formula	symmetry	system	functional	remark	result	experiment
Ni2Ti2N3F3	R3, rhombohedral	ε_biax = +1% in the (0001) plane	PBE	-	volume 12 Å³ per atom	-
LiInHf2O6	R3, rhombohedral	uniaxially strained by -2% along [0001]	WC	-	volume 12 Å³ per atom	-
αII-vanadyl phosphate	-	-	HSE03	-	calculated band gap 3.3 eV	-
PbZrO2Se	P4mm, tetragonal	ε_biax = -1% in the (100) plane	PBE	doubtful	mean electron effective mass 0.66 electron masses	-
La3AgSiS7	P63, hexagonal	ε_biax = -0.5% in the (0001) plane	PBE	doubtful	hole mass (harmonic mean over directions) 1.242 m_e	-
Hg3S2Te	I4/mmm	-	LDA	-	elastic constant C33 140.1 GPa; elastic constant C44 20.08 GPa; Poisson's ratio (Hill average) 0.355; longitudinal speed of sound in a polycrystal 3.326 km/s; transverse speed of sound in a polycrystal 1.575 km/s; elastic Debye temperature 187.9 K	-
CsRbW4N12	F-43m, cubic	-	LDA	-	volume 16 Å³ per atom	-
zinc oxide	F-43m, cubic	ε_biax = -2% in the (111) plane	GW (G0W0 from PBE)	-	calculated smallest direct gap 1.693 eV	unstrained ZnO (zinc blende, F-43m): band gap 3.27 eV
KAgB2H8	P3m1, trigonal	-	r²SCAN	-	calculated smallest direct gap 3.495 eV	-
YGe2SbTe5	P3m1, trigonal	ordering with P3m1 symmetry, 10% of pairs unlike	SevenNet-0 (machine-learned potential)	doubtful: it includes the strain energy of another functional's geometry	energy relative to the P3m1 order with 20% unlike pairs 18.40 meV/atom	-
SnPb4SSe4	I4mm	+0.5% uniaxial strain along [100]	rev-vdW-DF2	-	energy relative to the unstrained cell 0.112 meV/atom; uniaxial stress, positive in tension 0.242 GPa	-
Li16Sb2N8O	R-3, rhombohedral	P = 3 GPa	PET-OMat-S (machine-learned potential)	-	volume 10 Å³ per atom	-
wurtzite CdS	P63mc	at 3 GPa	PBE	-	change in volume -4.880 %	-
AgAl3	Pm-3m, cubic	in the unit cell of CuAl3	PET-MAD-S 1.6 (machine-learned potential)	-	bulk modulus 157 GPa	-
Cu2NbSbO6	R-3, rhombohedral	-	AM05	doubtful: it includes the strain energy of another functional's geometry	formation energy -1.3 eV per atom	-
10H-zinc sulfide	-	-	MACE-MPA-0 (machine-learned potential)	-	volume 20 Å³ per atom	volume 19.76 Å³/atom (10-layer polytype, diffraction)
HfTi3O8	Cmmm, orthorhombic	uniaxially strained by -1.5% along [010]	PBEsol	-	calculated smallest direct gap 2.080 eV	-
zinc germanium nitride	R3m, rhombohedral	-	PET-OMAD-S (machine-learned potential)	-	formation energy -0.2 eV per atom	-
GaAlN2	P3m1	-1% uniaxial strain along [1-100]	PBE	-	hole mass (harmonic mean over directions) 0.606 m_e; energy relative to the unstrained cell 1.075 meV/atom; uniaxial stress, positive in tension -2.978 GPa	-
β-GaAlO3	C2/m, monoclinic	uniaxially strained by -3% along [010]	PBEsol	-	hole mass (harmonic mean over directions) 3.836 m_e	-
BaCd2Sb2	P-3m1	on the lattice of BaCd2As2	r²SCAN	-	mean distance to the nearest neighbour 2.876 Å; mean distance from the Sb site to its 4 nearest neighbours 2.799 Å	-
RbAlSiO4	P63, hexagonal	uniaxially strained by +1.5% along [11-20]	PET-OMAD-S+D3(BJ) (machine-learned potential)	-	volume 15 Å³ per atom	-
Bi2FeAlO6	R3, rhombohedral	-	PBE	not the ground state	mean electron effective mass 3.76 electron masses	-
HgZnTe2	R3m, rhombohedral	(11-20)-plane biaxial strain: +3.6%, cell clamped out of plane	MACE-MPA-0 (machine-learned potential)	without LO-TO splitting	highest zone-center phonon frequency 133 cm⁻¹	-
Zr7Nb2	P-6m2	on the lattice of Ti7Nb2	optB86b-vdW	-	density of states within about 0.2 eV of the Fermi level 1.069 states/eV per atom	-
Ru3Co5	Pmm2	on the lattice of Fe3Co5	PBE	-	net magnetic moment 0.8 μB per atom	-
GaB3N2P2	P3m1, trigonal	-	PBEsol	-	calculated smallest direct gap 0.530 eV	-
TaNbRu2	P4/mmm, tetragonal	ε_biax = +2.25% in the (001) plane	PET-OMAD-S (machine-learned potential)	-	energy relative to the unstrained cell 12.23 meV/atom; mean in-plane stress, positive in tension 4.666 GPa	-
ScCu2InO4	C2/m, monoclinic	-	MACE-MPA-0 (machine-learned potential)	-	shear modulus (Hill average) 34.56 GPa; Young's modulus (Hill average) 94.48 GPa; Poisson's ratio (Hill average) 0.367; longitudinal speed of sound in a polycrystal 5.574 km/s; transverse speed of sound in a polycrystal 2.554 km/s; elastic Debye temperature 357.7 K	-
HgZnS2	P3m1, trigonal	P = 1 GPa	PBEsol	-	change in volume -1.468 %	-
InGaS2	P-6m2	at 2 GPa	r2SCAN+D3(BJ)-ATM	-	calculated smallest direct gap 1.565 eV	-
rock-salt ScN	Fm-3m	-	PBE	-	volume 11 Å³ per atom	volume 10.94 Å³/atom (diffraction)